Calculated properties

orthorhombic CuCaK2Cl5 (space group No. 36); r2SCAN+rVV10; E_f -2.10 eV atom⁻¹
ottemannite Sn2S3; HSE06 hybrid DFT; calculated smallest direct band-gap energy Eg,dir 1.31 eV; calculated E_gap with SO coupling 1.24 eV; calculated minimum direct band gap with spin-orbit coupling 1.31 eV [lab value: band gap = 1.15 eV (powder, optical measurement)]
C4H8Br2CdO4Pb2 (space group P-1); r2SCAN+rVV10; 24 component of the elastic stiffness tensor in Voigt notation -3.1 GPa; 25 component of the elastic stiffness tensor in Voigt notation 0.4 GPa; 26 component of the elastic stiffness tensor in Voigt notation 1.8 GPa; 34 component of the elastic stiffness tensor in Voigt notation 6.7 GPa; 35 component of the elastic stiffness tensor in Voigt notation -0.2 GPa; 36 component of the elastic stiffness tensor in Voigt notation 1.4 GPa
AcCrO4 (space group I41/amd); r2SCAN+U; energy above the convex hull 34 meV per atom; crystal density 5.90 g/cm^3; heat of formation with spin-orbit effects included -2.789 eV atom⁻¹